{"formula": "Ti12Tl5C8", "sg": "P-6m2", "xc": "r2SCAN", "volume [Å³/atom]": 14.0}
{"formula": "Ge3W5", "sg": "No. 99", "xc": "r2SCAN", "volume [Å³/atom]": 15.4}
{"formula": "O5Rb2Ti2", "sg": "No. 12", "xc": "r2SCAN", "volume [Å³/atom]": 19.1}
{"formula": "Nb4VS4", "sg": "C2/m", "xc": "r2SCAN", "volume [Å³/atom]": 17.0}
{"formula": "Bi12HfO24OsY2", "sg": "No. 148", "xc": "r2SCAN", "volume [Å³/atom]": 17.0}
{"formula": "Ca2Rh3Si", "sg": "R-3m", "xc": "r2SCAN", "volume [Å³/atom]": 17.1}
{"formula": "NaNbO3", "sg": "No. 161", "xc": "r2SCAN+rVV10", "volume [Å³/atom]": 11.8, "experimental value": "volume = 11.93 Å³/atom (84 K, diffraction)"}
{"formula": "LiO2Pr", "sg": "No. 14", "xc": "r2SCAN", "volume [Å³/atom]": 12.7}